Compound	Symmetry	experiment	Functional	Result
Cs2GeCS	P-6m2	-	PET-OMAD-S (machine-learned potential)	elastic constant C44 6.71 GPa; Poisson's ratio (Hill average) 0.272; longitudinal speed of sound in a polycrystal 3.329 km/s; transverse speed of sound in a polycrystal 1.863 km/s; elastic Debye temperature 209.9 K
Pt3PdSb8	R-3	-	MACE-MPA-0 (machine-learned potential)	elastic constant C44 47.26 GPa; highest zone-centre vibration of the computed cell 179.7 cm⁻¹; Poisson's ratio (Hill average) 0.293; longitudinal speed of sound in a polycrystal 3.848 km/s; transverse speed of sound in a polycrystal 2.081 km/s; elastic Debye temperature 241.3 K
MgCd2ZnSe4	I-4	-	MACE-MPA-0 (machine-learned potential)	elastic constant C44 24.42 GPa; highest zone-centre vibration of the computed cell 259.1 cm⁻¹; Poisson's ratio (Hill average) 0.333; longitudinal speed of sound in a polycrystal 3.749 km/s; transverse speed of sound in a polycrystal 1.876 km/s; elastic Debye temperature 207.2 K
Pb5S4Se	I4/mmm	-	PET-OMAD-S (machine-learned potential)	elastic constant C44 11.59 GPa; Poisson's ratio (Hill average) 0.299; longitudinal speed of sound in a polycrystal 3.293 km/s; transverse speed of sound in a polycrystal 1.764 km/s; elastic Debye temperature 197.3 K
MgZnGe2O6	R3	-	MACE-MPA-0 (machine-learned potential)	elastic constant C44 48.67 GPa; Poisson's ratio (Hill average) 0.302; longitudinal speed of sound in a polycrystal 6.895 km/s; transverse speed of sound in a polycrystal 3.675 km/s; elastic Debye temperature 563.4 K
TiNbCN	P4/mmm	TiNbCN (alloy, Fm-3m): Poisson's ratio = 0.22 (sound velocity)	PET-OMat-S (machine-learned potential)	elastic constant C44 116.4 GPa; Poisson's ratio (Hill average) 0.268; longitudinal speed of sound in a polycrystal 8.539 km/s; transverse speed of sound in a polycrystal 4.810 km/s; elastic Debye temperature 724.4 K
Mn3InC	Pm-3m	-	PBEsol	elastic constant C44 108.1 GPa; largest spin moment on one atom 1.474 μB; Poisson's ratio (Hill average) 0.259; longitudinal speed of sound in a polycrystal 6.678 km/s; transverse speed of sound in a polycrystal 3.807 km/s; elastic Debye temperature 558.0 K
Mg4InSb	R-3m	-	MACE-MPA-0 (machine-learned potential)	elastic constant C44 14.68 GPa; Poisson's ratio (Hill average) 0.335; longitudinal speed of sound in a polycrystal 4.096 km/s; transverse speed of sound in a polycrystal 2.042 km/s; elastic Debye temperature 229.1 K
Ba2SrZr2Nb2O12	R-3m	-	SevenNet-l3i5 (machine-learned potential)	elastic constant C44 108.2 GPa; highest zone-centre vibration of the computed cell 824.1 cm⁻¹; Poisson's ratio (Hill average) 0.264; longitudinal speed of sound in a polycrystal 7.222 km/s; transverse speed of sound in a polycrystal 4.088 km/s; elastic Debye temperature 549.6 K
Pt3Pd2	R-3m	-	EAM (force field)	elastic constant C44 55.31 GPa
Li3Cl2Br	I4/mmm	-	r²SCAN+D3(BJ)	elastic constant C44 25.32 GPa; Poisson's ratio (Hill average) 0.217; longitudinal speed of sound in a polycrystal 5.000 km/s; transverse speed of sound in a polycrystal 3.007 km/s; elastic Debye temperature 380.5 K
magnesium orthogermanate	I-42d	-	PBEsol	elastic constant C44 59.86 GPa; Poisson's ratio (Hill average) 0.294
rhombohedral sodium niobium oxide	R3c	-	MACE-MPA-0 (machine-learned potential)	elastic constant C44 31.92 GPa; Poisson's ratio (Hill average) 0.317; longitudinal speed of sound in a polycrystal 5.917 km/s; transverse speed of sound in a polycrystal 3.061 km/s; elastic Debye temperature 438.4 K
Hg3Zn2SeTe4	R3m	-	MACE-MPA-0 (machine-learned potential)	elastic constant C44 13.60 GPa
Mg2PtAg	P4/mmm	-	MACE-MPA-0 (machine-learned potential)	elastic constant C44 53.36 GPa; Poisson's ratio (Hill average) 0.315
sodium tantalum oxide	R-3	-	MACE-MPA-0+D3(BJ) (machine-learned potential)	elastic constant C44 31.25 GPa; Poisson's ratio (Hill average) 0.275; longitudinal speed of sound in a polycrystal 4.720 km/s; transverse speed of sound in a polycrystal 2.632 km/s; elastic Debye temperature 371.4 K